Simulation summary

We ran r²SCAN+rVV10 on Fe<sub>2</sub>NbS<sub>3</sub> [P2<sub>1</sub>/m, monoclinic] and found that its mean atomic volume is 18.3 Å³ per atom.

When Ca<sub>4</sub>HfNb<sub>3</sub>N<sub>8</sub> [R-3m, rhombohedral] is calculated with r2SCAN meta-GGA, the mean atomic volume is 12.3 Å³ per atom.

When Rb<sub>2</sub>ZnSe<sub>2</sub> [Ibam, orthorhombic] is calculated with r²SCAN+rVV10, the mean atomic volume is 31.5 Å³ per atom.

When Na<sub>2</sub>U<sub>2</sub>S<sub>5</sub> [Cmce, orthorhombic] is calculated with r2SCAN meta-GGA, the mean atomic volume is 22.5 Å³ per atom.

When CaRh<sub>2</sub>GeP [I4mm, tetragonal] is calculated with r2SCAN meta-GGA, the mean atomic volume is 16.8 Å³ per atom.

We ran r²SCAN+rVV10 on C<sub>3</sub>H<sub>4</sub>N<sub>4</sub>O<sub>2</sub> [P2<sub>1</sub>/c, monoclinic] and found that its mean atomic volume is 9.4 Å³ per atom. Experiment gives C3H4N4O2 (P21/c) a volume of 9.93 Å³/atom (100 K, diffraction).

We ran r2SCAN meta-GGA on Mg<sub>2</sub>Cu<sub>3</sub>Ge [R-3m, rhombohedral] and found that its mean atomic volume is 14.5 Å³ per atom.

We ran r2SCAN meta-GGA on ScZr<sub>2</sub>Ni<sub>9</sub> [R-3m, rhombohedral] and found that its mean atomic volume is 13.0 Å³ per atom.

When Y<sub>5</sub>Rh<sub>2</sub>In<sub>4</sub> [Pbam, orthorhombic] is calculated with r2SCAN meta-GGA, the mean atomic volume is 24.0 Å³ per atom.

When SrRh<sub>2</sub>O<sub>4</sub> [Pmmn, orthorhombic] is calculated with r2SCAN meta-GGA, the mean atomic volume is 13.4 Å³ per atom.

We ran r²SCAN+rVV10 on FeGeOTe [Pbcm, orthorhombic] and found that its mean atomic volume is 18.4 Å³ per atom.

When La<sub>2</sub>Pt<sub>4</sub>AgAl<sub>3</sub> [P-4m2, tetragonal] is calculated with r2SCAN meta-GGA, the mean atomic volume is 19.8 Å³ per atom.